With SCAN, we obtain for a freestanding sheet of rhombohedral MoS2 (2-layer stack) (remark: doubtful) an ionization potential of 5.7 eV. Experimentally, MoS2 (2H monolayer, P63/mmc) has an ionisation energy of 6.02 eV (monolayer, UPS).
With LDA, we obtain for a neutral cadmium self-interstitial in CdZnO2 (P3m1) (36-atom simulation cell) a calculated gap between the highest occupied and lowest unoccupied levels of 0.000 eV.
With GGA-PBE, we obtain for a bismuth substitutional on silicon in Si4Ge3C (P-43m) (substituted fraction x = 1/16) a substitutional energy of 1.3 eV.
With PET-OMat-S+D3(BJ) (machine-learned potential), we obtain for CuAu-ordered AlGaAs2 (P-4m2) a cell volume per atom of 23 Å3/atom.
With GGA-PBEsol, we obtain for an arsenic substitutional on oxygen in hafnon (HfSiO4) (substituted fraction x = 1/24) a calculated widest band gap in the vicinity of the Fermi level of 1.975 eV and a calculated gap between the highest occupied and lowest unoccupied levels of 0.405 eV. Experimentally, undoped HfSiO4 (amorphous) has a band gap of 6.0 eV.
With GGA-PBEsol, we obtain for Pb3S2Se(10-10) (P-3m1) (3.7 Å slab) a surface energy of 0.5 J/m².
With GGA-PBE, we obtain for LiSc2Ga2 (P4/mbm) a lattice constant a of 6.872 Å, a c of 4.123 Å, a density of 4.030 g/cm^3, a ⟨d_NN⟩ of 2.727 Å and a shortest interatomic distance of 2.662 Å.
With r²SCAN, we obtain for a neutral Si-on-Fe antisite (next to 6 Fe, 1 Ge and 6 Si) in Fe4Si3Ge (R3) (32-atom cell, from the pure elements) (remark: doubtful: the cells may be in different spin or electronic states, so their differences needn't come from the stated change) an E_form of 0.9 eV.